DFT results

Formula  Space group  System  Functional  Result  measured
Mn2PbAs2  I4/mmm  -  r2SCAN with spin-orbit coupling in second variation  orbital moment m_L of the most magnetic atom calculated with r²SCAN 0.024 μB  -
CuMg2GaS4  I-4  -  HSE06  calculated minimum direct energy gap 2.98 eV  -
Mg3MoN4  P1  -  r²SCAN  mean atomic volume 10.2 Å³/atom  -
Ag3 Pt1 Sb1 Te4  P63/mmc, no. 194  -  r2SCAN+rVV10  net magnetization 0.00 μ_B/atom  -
C1 In3  R-3m, no. 166  -  r²SCAN  mean atomic volume 22.9 Å³/atom  -
CuCrO2  R-3m  -  r2SCAN+U  largest site-resolved magnetic moment 2.44 μB; magnetic polarization J 0.00 T; energy by which FM order is favored over the best competing order -7 meV per magnetic atom  ordered moment 2.8 μB (for Cr, give or take 0.2, the largest moment of an elliptical helix, at 5 K, by neutron diffraction, on a single crystal)
MgSc2TaS6  F222  -  r2SCAN+rVV10  ΔE_f -1.74 eV per atom  -
Nb2InSn  Cm  -  r²SCAN  density 8.10 g/cm3; energy relative to the most stable decomposition products 49 meV/atom; E_coh 4.76 eV per atom; Fermi-level density of states 0.81 per eV per atom  -
Cu3 O5 Zn2  C2, no. 5  -  r²SCAN  mean atomic volume 11.3 Å³/atom  -
cubic LaAlO3  -  -  r²SCAN  bulk modulus B 212 GPa  LaAlO3 (R-3c): bulk modulus 195.8 GPa (average of Carpenter et al.'s measured elastic constants)
Ba1 Ga2 Ge1 Se6  P4212, no. 90  treated as non-magnetic  r²SCAN  ΔE_f -0.98 eV per atom  -
N5 Sc1 Si3  P63/mmc, no. 194  -  r²SCAN  density 3.71 g/cm3; energy relative to the most stable decomposition products 343 meV/atom; E_coh 5.80 eV per atom  -